Simulation summary

At the DFT-r2SCAN level, HfTe3O8 (Ia-3, no. 206) shows a volume per atom of 15.2 Å3/atom. As measured, it has a volume of 14.99 Å³/atom (diffraction).